TiNbRu2 (P4/mmm, tetragonal) / DFT-PBE / K0 226 GPa
barium manganese arsenide (I4/mmm, tetragonal), AFM, alternating (110) planes / AM05 / electronic DOS in a window of about ±0.4 eV centered on the Fermi energy 0.419 states/eV per atom / largest on-site spin moment 3.637 μ_B; vs measured: BaMn2As2 (tetragonal ThCr2Si2-type, I4/mmm): ordered moment 3.88 μB (for Mn, 10 K, neutron powder diffraction)
CdZn3S2Se2 (R3m, rhombohedral), under biaxial strain of +2.4% in the (11-20) plane / r2SCAN+D3(BJ) / energy relative to the unstrained structure 9.718 meV per atom / average in-plane normal stress (+ tensile, − compressive) 2.894 GPa
WTi4C5 (R-3m, rhombohedral) / r2SCAN+rVV10 / electronic DOS in a window of about ±0.2 eV centered on the Fermi energy 0.213 states/eV per atom
MgMnFeO4 (Pmn21, orthorhombic) / DFT-r2SCAN / largest on-site spin moment 4.070 μ_B
Ta2NbMo2C5 (I4/mmm, tetragonal) / PET-MAD-S 1.6 (machine-learned potential) / average volume per atom 10.9 Å3/atom
lead monoselenide, free-standing 2D crystal / DFT-HSE06 / theoretical Eg (direct) 1.707 eV
SnSiC2 (P63mc, hexagonal) / HSE06@PBE / theoretical bandgap energy 2.48 eV
CdZnTe2 (P3m1, trigonal), under biaxial strain of -0.75% in the (0001) plane / HSE06@PBE / theoretical bandgap energy 1.36 eV
zirconium orthogermanate (Cmmm, orthorhombic) / SCAN / average volume per atom 11.1 Å3/atom; vs measured: ZrGeO4 (I41/a): volume 10.41 Å³/atom (diffraction)
high tridymite (silicon(IV) oxide) / PBE+D3(BJ) / electron band mass 0.97 m0; vs measured: SiO2 (amorphous): electron mass 0.5 m_e (film, tunnelling effective mass, thermally grown thin oxide, Fowler-Nordheim tunnelling)
CoCdSb2S2 (Pm, monoclinic), under biaxial strain of -3% in the (001) plane / DFT (LDA) / electronic DOS in a window of about ±0.2 eV centered on the Fermi energy 0.282 states/eV per atom / average in-plane normal stress (+ tensile, − compressive) -4.564 GPa
TaNbFe4Al2 (R-3m) / DFT-PBE / theoretical bandgap energy 0.29 eV
InGa2N3 (I-4m2, tetragonal), under biaxial strain of -1% in the (001) plane / GFN1-xTB (tight binding) (remark: without LO-TO splitting) / highest-frequency Γ mode without LO–TO splitting 478 cm⁻¹
Zr4HfO10 (Immm) / DFT-PBEsol / average volume per atom 10.8 Å3/atom
TaNb3C4 (Pmmm, orthorhombic), uniaxially strained by -1.5% along [001] / DFT-PBE / electronic DOS in a window of about ±0.2 eV centered on the Fermi energy 0.351 states/eV per atom